antiperovskite Mn3InN: theory against experiment

### Lattice constant a
| source | value | notes |
|---|---|---|
| DFT (r2SCAN) | 4.08 Å | calculated |
| experiment | 4.029 Å | 295 K |
| experiment | 4.021 Å | cubic, 298 K |

### Net moment
| source | value | notes |
|---|---|---|
| DFT (r2SCAN) | 0.702 μB/atom | calculated |
| r2SCAN+SOC | 2.096 μB/atom | calculated |
| r2SCAN+rVV10 | 0.694 μB/atom | calculated |
| hybrid DFT (HSE06) | 2.573 μB/atom | calculated |
| DFT-PBEsol | 0.635 μB/atom | calculated |
| DFT (LDA) | 0.564 μB/atom | calculated |
| LDA (VWN) | 1.659 μB/atom | calculated |
| MS2 | 1.865 μB/atom | calculated |
| experiment | 0.618 μB | saturation moment per atom, perovskite, ferromagnetic, per Mn atom |